We ran DFT-PBEsol on TiS in #194 and found that its volume is 14.3 Å³ per atom. Experiment gives it a volume of 15.18 Å³/atom (diffraction).
When gold incorporated on the rhodium sublattice in Al3CuCoRh in #5 (sublattice concentration 1/4) is calculated with DFT-PBEsol, the substitution energy is 1.63 eV.
We ran DFT-r2SCAN on AgBa2 (10-10) in #164 (8.2 Å thick film) and found that its mean distance to the nearest neighbour is 3.284 Å, its distance between the film's outermost nuclei is 6.519 Å and its shortest distance between two atoms is 3.279 Å.
We ran DFT-HSE06 on Na2CsH2F in #71 and found that its computed widest gap near the Fermi level is 3.754 eV and its computed gap between filled and empty levels is 3.754 eV.
We ran DFT-r2SCAN on Al2Ru3Ti in #65 and found that its volume is 13.6 Å³ per atom.
When bromine incorporated on the sulfur sublattice in Cd3BeS4 in #121 (25% Br doping) is calculated with mTASK, the computed widest gap near the Fermi level is 1.105 eV and the computed gap between filled and empty levels is 0.000 eV.
We ran r2SCAN-L on Cu3MgO4 in #221 and found that its computed band gap is 0.00 eV.
When Zn3Cd2S2Se3 (100) in #44 (6.0 Å thick film) is calculated with DFT (LDA), the electron affinity is 4.18 eV.
We ran DFT-r2SCAN on the (10-10) surface of TiNi3Zn2 in P-3m1 (7.1 Å film) and found that its surface energy is 2.09 J/m².
We ran DFT-HSE06 on Ga4YbMg (11-20) in #187 (6.5 Å thick film) and found that its density of states within about 0.2 eV of the Fermi level is 0.277 states/eV per atom.
We ran DFT-PBEsol on a neutral vacant tin site (4-fold site) in Sn3AlZn4Ba2 in #115 (30-atom supercell) and found that its density of states within about 0.4 eV of the Fermi level is 0.334 states/eV per atom.
We ran DFT-r2SCAN on strontium incorporated on the lanthanum sublattice in YLaO3 in #187 (sublattice concentration 1/6) and found that its lattice constant a is 6.168 Å, its lattice constant c is 3.151 Å, its mean distance from the doped site to its 6 nearest neighbours is 2.498 Å and its change in volume per atom is 0.394 %.
We ran DFT-HSE06 on HgAg2GeSeTe3 in #8 and found that its computed band gap is 0.42 eV.
We ran DFT-HSE06 on Ag substituting for Ti (13-fold site) in ZrTi4Ir in C2/m (1 in 24) and found that its substitution energy is 0.77 eV.
When TlTbSe2 (11-20) in #166 (6.2 Å thick film) is calculated with DFT-HSE06 (remark: doubtful: this k-mesh is coarse for a metal), the ionization potential is 4.35 eV.
We ran DFT-r2SCAN on germanium incorporated on the arsenic sublattice in Ga4P3As in #121 (sublattice concentration 1/4) and found that its lattice constant a is 5.490 Å, its lattice constant c is 11.08 Å, its mean distance from the doped site to its 4 nearest neighbours is 2.424 Å and its change in volume per atom is 0.103 %.
When Ga5As2Sb3 (100) in #119 (4.2 Å thick film) is calculated with GAM, the computed band gap is 0.83 eV.
We ran MS2 on TeSeO4 in #46 (remark: doubtful: it includes the strain energy of another functional's geometry) and found that its energy of formation is -1.00 eV per atom.
We ran HSE12 on PdRhFe (110) in #129 (5.7 Å thick film) and found that its density of states within about 0.2 eV of the Fermi level is 0.338 states/eV per atom, its spin polarisation near the Fermi level is -23.89 % and its largest spin moment on one atom is 3.775 μB.
We ran DFT-PBEsol on Ta2Ru3Al in P4/mmm and found that its energy of formation is -0.52 eV per atom.
When CoTaP in #62 is calculated with SOGGA11, the energy of formation is -0.81 eV per atom.
When RhSbS in P213 is calculated with MACE-MPA-0 (machine-learned potential), the energy of formation is -0.58 eV per atom.
We ran SevenNet-0 (machine-learned potential) on Mn2GeSe4 in #121 (remark: not the ground state) and found that its energy of formation is -0.35 eV per atom.
When rhenium incorporated on the silicon sublattice in wurtzite-derived BeSiN2 (sublattice concentration 1/8) is calculated with DFT-PBEsol, the net spin moment of the cell is 1 μB.
We ran DFT-PBEsol on Zr2Ru3NiSi2Ge in Amm2 and found that its transverse speed of sound in a polycrystal is 2.905 km/s and its elastic Debye temperature is 395.3 K.
When indium incorporated on the zinc sublattice (next to 4 Ir and 6 Zn) in Zn8Ir4La in #12 (sublattice concentration 1/16) is calculated with MS0, the density of states within about 0.4 eV of the Fermi level is 0.425 states/eV per atom.
When substitutional germanium in Ir (sublattice concentration 1/27) is calculated with DFT-HSE06, the substitution energy is 0.46 eV.
When bismuth incorporated on the titanium sublattice (site 2 of 2) in Ti2HfSiO8 in #35 (sublattice concentration 1/4) is calculated with DFT-r2SCAN, the substitution energy is 8.16 eV.
We ran DFT-r2SCAN on a (101) thin film of Al5Ni2Co3 (~11 Å thick ({510} of the parent cubic lattice)) (remark: doubtful) and found that its work function is 4.18 eV.
We ran HSE06+D3(BJ) on hafnium incorporated on the zirconium sublattice (site 2 of 3) in Zr3S2Te4 in #156 (sublattice concentration 1/12) (remark: doubtful) and found that its density of states within about 0.4 eV of the Fermi level is 0.148 states/eV per atom.
We ran r2SCAN+rVV10 on a neutral vacant hydrogen site in Cs4HF3 in #221 (32-atom supercell) and found that its net spin moment of the cell is 1 μB and its largest spin moment on one atom is 0.026 μB.
When Ru2OsP12 in P1 is calculated with DFT-HSE06, the median energy of the optical transitions is 5.072 eV.